formula, symmetry, method, cell volume per atom [Å^3/atom], observed
orthorhombic YCu2Ga5, Immm, r²SCAN, 16.6, -
ScMg2Au3, P4/mmm, r²SCAN, 18.1, -
CaYNi2In4, Amm2, r²SCAN, 20.9, -
CaPd2, P63/mmc, r²SCAN, 18.8, -
hexagonal Ni6Ge2P, P-62m, r²SCAN, 11.5, -
NaFeS2, C2/m, r²SCAN+rVV10, 21.9, NaFeS2 (I222): volume = 22.84 Å³/atom (diffraction)
hexagonal LaPt2Sn, P63/mmc, r²SCAN, 22.2, -
Sc3Au2Al, P4/mmm, r²SCAN, 19.4, -
orthorhombic Sc3Sb2Se, Immm, r²SCAN, 23.8, -
ErOCl, R-3m, r²SCAN+rVV10, 18.5, -
orthorhombic Cs5U2S4ICl8, Immm, r²SCAN+rVV10, 33.6, -
tetragonal Sc4MgCu5, P4/mmm, r²SCAN, 16.7, -
Ti5MnRh4, P4/mmm, r²SCAN, 14.4, -
rhombohedral PbMg(BO3)2, R-3, r²SCAN, 10.1, -
hexagonal CmHSe, P-6m2, r²SCAN, 17.8, -
monoclinic Sr8CuGa2, C2/m, r²SCAN, 38.2, -